Calculated properties

Formula; Space group; System; observed; Method; Remark; Atomic volume [Å3/atom]
WMoSi4; C2/m, monoclinic; -; -; LDA; -; 13.1
MgZnSc4O8; F-43m, cubic; -1.2% [001] uniaxial strain; -; r2SCAN; -; 11.9
HfSiN2O; Cc, monoclinic; -; -; MACE-MPA-0+D3(BJ) (machine-learned potential); -; 14.9
LiHgC12; P6/mmm, hexagonal; -; -; MACE-MPA-0 (machine-learned potential); doubtful: it relaxed to a cell whose proportions differ from the given one's by over 8%; 12.3
Ag3Bi2SbSe6; P-3m1; -; -; PBE; -; 24.9
Ni3Al4; C2/m, monoclinic; -0.5% [001] uniaxial strain; -; LDA; -; 13.5
alpha-PbO2-type TiO2; -; -; TiO2 (P42/mnm): volume 10.41 Å³/atom (diffraction); GFN1-xTB (tight binding); -; 9.2
Ca3PCl3 perovskite; -; -; volume 26.22 Å³/atom (diffraction); PBE; -; 26.8
hexagonal LiZnSb; P6_3mc, hexagonal; -; -; PBE+D3; -; 20.4
fcc Ni; -; -; volume 10.94 Å³/atom (293 K, diffraction); LDA; -; 10.1
1T-PtSe2; P-3m1, trigonal; (0001)-plane biaxial strain: -0.75%; unstrained PtSe2 (P-3m1): volume 20.18 Å³/atom (diffraction); PBE+D3(BJ); -; 19.7
RuNiSi2; P21; -1.6% uniaxial strain along [001]; -; MACE-MPA-0+D3(BJ) (machine-learned potential); -; 11.7
LiWO3; Pm-3m; -; -; optB86b-vdW; -; 11.7
Sr2BiTaO6; Amm2, orthorhombic; -; -; SevenNet-0 (machine-learned potential); -; 17.5
ScGe2SbTe5; P3m1, trigonal; -; -; rev-vdW-DF2; -; 29.2
SnSi5; P-6m2; -; -; PBEsol; -; 22.1
Li2PdH4; I4/mmm; -; -; PET-OMat-S (machine-learned potential); -; 9.3
Ti3O5; C2/m, monoclinic; -; volume 10.93 Å³/atom (diffraction); GFN1-xTB (tight binding); -; 9.9
GeSSe; P3m1, trigonal; -; -; MACE-MPA-0+D3(BJ) (machine-learned potential); -; 21.0
CdI2; R-3m; -; CdI2 (P3m1): volume 35.47 Å³/atom (diffraction); r2SCAN+rVV10; -; 36.1
In2PAs; P3m1, trigonal; -; -; PBE; -; 28.0
Y3GaAs4; P3m1, trigonal; P = 8 GPa; -; PBE; -; 26.1
3C-SiC; -; (111)-plane biaxial strain: +1%; unstrained SiC (F-43m): volume 10.35 Å³/atom (diffraction); PET-OMAD-S (machine-learned potential); -; 10.5
VMoO5; Amm2, orthorhombic; -; VMoO5 (P4/n): volume 13.30 Å³/atom (diffraction); vdW-DF-C09; -; 12.3